Computed values

orthorhombic CLi [Immm, no. 71], substitutional B impurity at the C site (B<sub>C</sub>), 1-in-16 doping, with -1.5% equibiaxial strain parallel to (100) by mBJ (remark: doubtful) => total magnetic moment per cell 1 Bohr magnetons
antifluorite dipotassium selenide, (111) facet, 8.6 Å thick by PBE+D3 => VBM depth below vacuum 3.36 eV
rhombohedral C<sub>4</sub>Si<sub>3</sub>Ti [R3m, no. 160], neutral H in an interstitial position (H<sub>i</sub>), 32-atom supercell, elemental reference states by PET-OMat-S (machine-learned potential) => E<sub>f</sub> 0.15 eV
rhombohedral metallic silver [R-3m, no. 166] by SCC-DFTB (tight binding) => volume per atom 19.3 Å³ per atom [experiment: Ag (Fm-3m): volume = 17.06 Å³/atom (diffraction)]
monoclinic MoNbS<sub>2</sub>Se<sub>2</sub> [Pm, no. 6], sheet, layer count 2 by PBE+D3(BJ) => mean density of states in a window of roughly ±0.2 eV centred on E<sub>F</sub> 0.452 states/eV per atom
tetragonal As<sub>2</sub>BaOTi<sub>2</sub> [P4/mmm, no. 123], neutral O monovacancy (V<sub>O</sub>), 24 atoms per supercell by PBEsol => mean density of states in a window of roughly ±0.4 eV centred on E<sub>F</sub> 0.662 states/eV per atom
cubic NiPV [F-43m, no. 216], (110) facet, 3.8 Å thick by PBE => WF 3.91 eV
Cd2Zn3S4Se [R3m] by Stillinger-Weber (force field) => volume per atom 22.4 Å³ per atom